First-principles data

With DFT (r2SCAN), we obtain for Mg₇Se₅Te₂ (R3m, rhombohedral) a volumetric mass density of 3.450 g/cm³, a mean distance to the closest neighbouring atom of 2.598 Å, a lattice parameter a of 4.301 Å, a c of 73.93 Å and an average nearest-neighbor distance at the 4-coordinate Mg site of 2.639 Å.
Calculations on Ga2Te5 (I4/m) (+3.38% shear strain between [001] and [100]) with hybrid DFT (HSE06) yield a calculated band gap of 1.62 eV. Experiment gives Ga2Te5 (I4/m) a smallest direct gap of 1.36 eV (film, optical absorption corrected for scattering).
Calculations on U₂OsC₂ (I4/mmm, tetragonal) (+1.2% (001) biaxial strain) with PET-OMat-S (machine-learned potential) (remark: without LO-TO splitting) yield a highest optical phonon frequency at Γ of 611 1/cm.
Calculations on TiAg₆Al (Pmm2, orthorhombic) with vdW-DF-C09 yield an electronic DOS in a window of about ±0.2 eV centered on the Fermi energy of 0.497 states/eV per atom, a spin polarization around the Fermi energy of 9.54 % and a maximum site-projected spin moment of 0.369 Bohr magnetons.
Calculations on GaBN₂ (P3m1, trigonal) (-2% (0001) biaxial strain) with DFT (PBEsol) yield a V/N of 8.3 Å³/atom.
Calculations on antiperovskite Cr₃SnN with DFT (PBEsol) yield a formation enthalpy of -0.24 eV atom⁻¹.
With DFT (r2SCAN), we obtain for CuIn₂BiSe₂ (I-4m2, tetragonal) a volumetric mass density of 6.332 g/cm³, a mean distance to the closest neighbouring atom of 2.605 Å, a lattice parameter a of 4.401 Å, a c of 17.88 Å and an average nearest-neighbor distance at the 4-coordinate Bi site of 2.849 Å.
Calculations on RbVOI₄ (C2/m, monoclinic) with r2SCAN+D3(BJ) yield a magnetic moment of 0.16 μ_B/atom.
With DFT (PBEsol), we obtain for MgCdZn₂Te₄ (Amm2, orthorhombic) a formation enthalpy of -0.48 eV atom⁻¹.
With DFT (PBEsol), we obtain for Ir5Sn2 (P4/mmm) an electronic DOS in a window of about ±0.2 eV centered on the Fermi energy of 1.054 states/eV per atom, a Voigt–Reuss–Hill shear modulus of 69.87 GPa, a VRH-averaged elastic modulus E of 189.0 GPa, a c11 of 293.6 GPa, a c12 of 174.0 GPa and a c13 of 191.7 GPa.
With hybrid DFT (HSE06), we obtain for LiNbO3-type ZnSnO₃ (R3c, rhombohedral) (-0.75% (11-20) biaxial strain) a calculated direct gap E_g,dir of 3.204 eV, an energy relative to the unstrained structure of 1.407 meV per atom and a mean in-plane stress (negative in compression) of -2.430 GPa. Measurements on unstrained ZnSnO3 (R3c) find a band gap of 3.4 eV.
Calculations on LuLi₄ (I4/m, tetragonal) with r2SCAN+rVV10 yield an electronic DOS in a window of about ±0.2 eV centered on the Fermi energy of 0.581 states/eV per atom.
Calculations on BaNiS₂O₈ (R-3, rhombohedral) with hybrid DFT (HSE06) yield a maximum site-projected spin moment of 1.781 Bohr magnetons and a median of the optical transition energies of 15.49 eV.
Calculations on CaC₂ (P-1, triclinic) with WC yield a minimum optical phonon frequency ω_min at the Γ point (imaginary modes negative) of 226.6 1/cm.
With DFT (PBEsol), we obtain for SnC₂Si₁₃ (P-42m, tetragonal) a compression modulus of 103 GPa.
Calculations on Nb₂MnSe₄ (C2/m, monoclinic) (FM) with DFT (r2SCAN) yield a magnetic moment of 0.63 μ_B/atom.